tetragonal Pb₂ZrMnO₆ (#99); PBE+U; magnetic moment per atom: 0.30 μ_B/atom
rhombohedral NiPt (#166), -1.2% [0001] uniaxial strain; DFT (LDA); magnetic moment per atom: 0.44 μ_B/atom; vs measured: unstrained NiPt (disordered, Fm-3m): saturation moment per atom = 0.25 μB (disordered, vibrating sample magnetometer)
monoclinic Cd₂MnFeF₁₀ (#14); PBE+U; magnetic moment per atom: 0.00 μ_B/atom
tetragonal Li₂VSe₂ (#115); DFT (LDA); magnetic moment per atom: 0.59 μ_B/atom
tetragonal LuCoMnSi₂ (#119), in the unit cell of PrCoMnSi₂; DFT-PBEsol; magnetic moment per atom: 0.18 μ_B/atom
rhombohedral ScBiFe₂O₆ (#146); DFT (LDA); magnetic moment per atom: 0.59 μ_B/atom
Mn3AlB (Pm-3m), at 10 GPa; DFT (LDA); magnetic moment per atom: 0.86 μ_B/atom
cubic MnFeNi₆ (#225), -1.5% (001) biaxial strain; DFT-PBEsol; magnetic moment per atom: 1.21 μ_B/atom
FeTlOF3 (P21); DFT-r2SCAN; magnetic moment per atom: 0.00 μ_B/atom
cubic SrRuO₃, P = 2.5 GPa; DFT-PBEsol (remark: doubtful); magnetic moment per atom: 0.28 μ_B/atom; vs measured: SrRuO3 (orthorhombic distorted perovskite (GdFeO3 type), Pnma) at ambient pressure: saturation moment per atom = 0.28 μB (high-field magnetization)
CrGaO3 (R32), +2.25% biaxial strain in the (0001) plane, other dimensions held; DFT-PBEsol; magnetic moment per atom: 0.00 μ_B/atom
orthorhombic CoAg (#25), in the unit cell of CoCu; SCAN; magnetic moment per atom: 0.84 μ_B/atom
tetragonal FeNi₂ (#139), in the unit cell of PtNi₂; DFT-PBEsol; magnetic moment per atom: 1.33 μ_B/atom; vs measured: unstrained FeNi2 (alloy, Fm-3m): saturation moment per atom = 1.444 μB (2 K, SQUID)
monoclinic Fe₆ZnSi (#10); DFT-PBE; magnetic moment per atom: 1.66 μ_B/atom
NiAs-type CrTe, ε = +2% along [112̄0], all other strain components zero; WC; magnetic moment per atom: 1.98 μ_B/atom; vs measured: unstrained CrTe (NiAs type, P63/mmc): saturation moment per atom = 1.15 μB
monoclinic Na₂Co₂C₂O₇ (#9); DFT-r2SCAN; magnetic moment per atom: 0.00 μ_B/atom